When Pt3Pd3Sb2 [I-4m2] is calculated with revTPSS (remark: doubtful: it includes the strain energy of another functional's geometry), the E_f is -0.38 eV per atom.
We ran PBEsol on Fe2SSe [P21/m, No. 11] (-3% uniaxial strain along [100]) and found that its theoretical band gap is 0.00 eV.
When BC2V [R3m, No. 160] is calculated with revPBE, the density of states within about 0.2 eV of the Fermi energy is 0.094 states/eV per atom.
When AlGaInSb3 [Imm2, No. 44] is calculated with PET-OMAD-S (machine-learned potential), the E_f is -0.10 eV per atom.
We ran LDA on FePt2NiSi2 [R-3m] and found that its mean atomic volume is 14.1 Å³/atom.
We ran HSE03 on HgMnTe2 [Pmmm, No. 47] and found that its largest local spin magnetic moment μ_spin is 4.453 μ_B.
When C2SiZr [R3m, No. 160] is calculated with PBEsol, the min. optical phonon freq. at Γ (imag. as negative) is 128.6 cm-1.
We ran PET-OMAD-S (machine-learned potential) on TiWAl4 [Amm2] and found that its mean atomic volume is 15.3 Å³/atom.
When monoclinic barium bismuthate [C2/m, No. 12] (-2.4% biaxial strain in the (010) plane) is calculated with PBE, the theoretical band gap is 0.18 eV.
When TaNbN2 [Pm] (+2% uniaxial strain along [100]) is calculated with r2SCAN+rVV10, the density of states within about 0.4 eV of the Fermi energy is 0.119 states/eV per atom.
Measurements on FePt (P4/mmm) find a formation enthalpy of -46 kJ/mol (high-temperature direct synthesis calorimetry). When iron platinum [R-3m, No. 166] is calculated with AM05 (remark: doubtful: it includes the strain energy of another functional's geometry), the E_f is -0.09 eV per atom.
We ran TPSS on MoN4NbTi2 [P3m1, No. 156] and found that its theoretical band gap is 0.00 eV.
We ran r2SCAN on Ba2O6SnTi [P4/mmm, No. 123] (-2.25% biaxial strain in the (001) plane) and found that its theoretical minimum vertical band gap is 3.405 eV.
We ran r2SCAN on Al4As3Sb [P-43m, No. 215] and found that its single-crystal elastic constant C44 is 52.66 GPa.
When Sc3AlO6 [R32] is calculated with SevenNet-l3i5 (machine-learned potential), the bulk modulus K is 181 GPa.
We ran rSCAN on Al4S2SeTe [P3m1, No. 156] (remark: doubtful: it includes the strain energy of another functional's geometry) and found that its E_f is -0.79 eV per atom.
When S5Se3W4 [P3m1, No. 156] is calculated with PBE+D3(BJ), the mean atomic volume is 18.3 Å³/atom.
In experiments on unstrained LaAlO3 (amorphous), the band gap is 5.6 eV. When cubic perovskite LAO (-1.5% biaxial strain in the (110) plane) is calculated with HSE06@PBE, the theoretical band gap is 5.05 eV.
When AlSn2 [I4/mmm, No. 139] (-3% uniaxial strain along [110]) is calculated with SevenNet-l3i5 (machine-learned potential), the strain-induced change in total energy is 0.648 meV per atom and the uniaxial normal stress (compression negative) is -0.269 GPa.
We ran PBE on a freestanding sheet of Se2SiTa2 and found that its density of states within about 0.2 eV of the Fermi energy is 0.347 states/eV per atom and its average in-plane Young's modulus of the sheet is 117.6 N/m.
When TiSiO4 [Cmmm] is calculated with LDA+U, the min. optical phonon freq. at Γ (imag. as negative) is 159.8 cm-1.
We ran TPSS on Sr2TiMnO6 [Fm-3m] (remark: not the ground state) and found that its net magnetic moment μ is 0.30 Bohr magnetons per atom.
When LaO6Sc2Y [P-6m2, No. 187] is calculated with WC, the theoretical minimum vertical band gap is 3.147 eV.
In experiments on Li2NiW2O8 (P-1), a = 4.903, b = 5.597, c = 5.836 Å (powder XRD, on the paper's own axes). We ran PBEsol on Li2NiW2O8 [P-1] (-0.5% biaxial strain in the (010) plane) and found that its lattice parameter a is 4.860 Å, its b-axis length is 5.553 Å, its lattice constant c is 5.766 Å, its ρ is 7.203 g cm⁻³, its mean nearest-neighbour distance is 1.874 Å and its minimum first-shell distance around Ni is 1.990 Å.